tetragonal Sr2NiWO6
functional: PBEsol
largest spin moment on one atom: 1.573 μB
measured: ordered moment = 1.9 μB (for Ni, give or take 0.2, at 1.5 K, by neutron diffraction, on a powder)

ordered Ga0.5Al0.5N (110) surface in P4/mmm, slab thickness = 8.3 Å
functional: HSE06@PBE
computed smallest direct gap: 2.825 eV

ordered Sn0.2Ge0.8S0.2Te0.8 in Cm
functional: HSE06@PBE
computed smallest direct gap: 0.591 eV

Na2Mg2SbP in Cm
functional: PBEsol
electron effective mass: 0.10 m_e

Ta2Si in I4/mcm, As substituting for Si, 1 in 8
functional: PBEsol
substitution energy: 0.88 eV

NbWMo (010) surface in Fmm2, slab thickness = 9.0 Å
functional: LDA
density of states within about 0.2 eV of the Fermi level: 0.731 states/eV per atom

TiGeSi (110) surface in F222, slab thickness = 8.4 Å
functional: BLYP
remark: doubtful: it includes the strain energy of another functional's geometry
surface energy: 1.20 J/m2

Pt2Co5Ni in Immm
functional: MACE-MPA-0 (machine-learned potential)
shear modulus (Hill average): 112.9 GPa
Young's modulus (Hill average): 289.1 GPa
highest zone-centre vibration of the computed cell: 250.1 cm⁻¹
energy of mixing from PtNi3 and PtCo3 in the Cmmm structure: -3.34 meV/atom
Poisson's ratio (Hill average): 0.281
longitudinal speed of sound in a polycrystal: 5.448 km/s

cubic AlN in F-43m, silicon-on-nitrogen substitution (SiN), 1 of 27 replaced
functional: PBE
net spin moment of the cell: 1 μB
largest spin moment on one atom: 0.184 μB

SiC in P-6m2
functional: HSE06@PBE
computed widest gap near the Fermi level: 2.454 eV
computed gap between filled and empty levels: 2.454 eV
measured: SiC (6H): band gap = 3.0 eV (approximate value)

ordered Sn0.2Si0.8C in Imm2
functional: PBE
density: 4.188 g/cm³
mean distance to the nearest neighbour: 1.918 Å
lattice constant a: 3.189 Å
lattice constant b: 16.02 Å
lattice constant c: 4.520 Å
mean distance from C to its 4 nearest neighbours: 1.962 Å

SnPtSe4 in P-3m1, bismuth-on-selenium substitution (BiSe) (next to 3 Sn), 1 of 16 replaced
functional: rSCAN
remark: doubtful: it includes the strain energy of another functional's geometry
substitution energy: 1.67 eV

Si2GeSn in P3m1, (11-20) surface, 4.1 Å film, hydrogen-capped
functional: PBE
surface energy relative to the bulk and H2 molecules: 0.169 J/m²

HfTaSe4 in P2/m, nanosheet, 2-layer-thick film
functional: LDA
work function: 5.18 eV

Sn2Pt2SbS7 in Pm, intermediate pair configuration
functional: PBE+D3(BJ)
computed gap between filled and empty levels: 0.000 eV

ordered In0.625Al0.375P0.875As0.125 in Cm
functional: GFN1-xTB (tight binding)
bulk modulus: 68 GPa

Ti3Mo3Co7 in R3m
functional: r²SCAN
density of states within about 0.4 eV of the Fermi level: 1.280 states/eV per atom

Zr3NbC4 in R-3m, neutral zirconium vacancy (VZr) (site 2 of 2), supercell size: 32 atoms, reference: pure elements
functional: PBEsol
remark: doubtful: it includes the strain energy of another functional's geometry
formation energy: 9.48 eV

β-Si3N4, carbon-on-nitrogen substitution (CN) (site 2 of 2), 1 of 16 replaced
functional: PBE
substitution energy: 3.42 eV

Hf3ZrCN3 (11-20) surface in R3m, slab thickness = 6.5 Å
functional: r²SCAN
work function: 3.26 eV

ordered W0.75Mo0.25O3 in P4mm
functional: r²SCAN
remark: doubtful: it includes the strain energy of another functional's geometry
formation energy: -2.22 eV/atom

AgCu, (001) film, about 9 Å thick, with In for the outermost Ag
functional: LDA
work function: 4.37 eV

ordered Cd0.2Zn0.8Se (11-20) surface in R3m, slab thickness = 4.1 Å
functional: r²SCAN
ionization potential: 6.11 eV

Pd in Fm-3m, (111) surface, 6.8 Å film
functional: PBE
work function: 5.24 eV
measured: work function = 5.67 eV ((111) face, from a review of measurements)

HFeSe2 (100) surface in Pnma, slab thickness = 6.0 Å
functional: PBEsol
remark: doubtful
density of states within about 0.2 eV of the Fermi level: 0.840 states/eV per atom

ScAlO3 (001) surface in C2/m, slab thickness = 19.2 Å
functional: PBE
surface energy: 0.92 J/m2

ordered Zr0.5Ti0.5O2 in I-4m2, bismuth-on-titanium substitution (BiTi), 1 of 5 replaced
functional: PBEsol
net spin moment of the cell: 1 μB
largest spin moment on one atom: 0.180 μB

NbVO5 (010) surface in Cm, slab thickness = 7.4 Å
functional: HSE03
computed band gap: 3.11 eV

A15 Nb3Ir
functional: PBEsol
lattice constant a: 5.110 Å
measured: a = 5.134 Å (A15)

CaZnPI in R3m, neutral calcium on the zinc site (CaZn), supercell size: 28 atoms, reference: pure elements
functional: LDA
remark: doubtful: it includes the strain energy of another functional's geometry
formation energy: -2.59 eV

MgO
functional: MACE-MPA-0 (machine-learned potential)
shear modulus (Hill average): 114.3 GPa
Young's modulus (Hill average): 272.7 GPa
elastic constant C11: 265.5 GPa
elastic constant C12: 88.88 GPa
elastic constant C44: 135.9 GPa
Poisson's ratio (Hill average): 0.193
measured: shear modulus = 129.4 GPa (periclase), Young's modulus = 332 GPa (298 K, Irtran 5), C11 = 289.2 GPa (rock-salt, single crystal, 293 K), C12 = 94 GPa (rocksalt, extrapolated to athermal (static) limit), C44 = 156.13 GPa (single crystal, 298 K), Poisson's ratio = 0.18 (295 K, Voigt-Reuss-Hill average of measured elastic constants)

GaInN2 in P3m1, Zn substituting for In, 1 in 9
functional: LDA
lattice constant a: 3.293 Å
lattice constant c: 5.442 Å
mean distance from the doped site to its 4 nearest neighbours: 1.988 Å
change in volume per atom: -1.698 %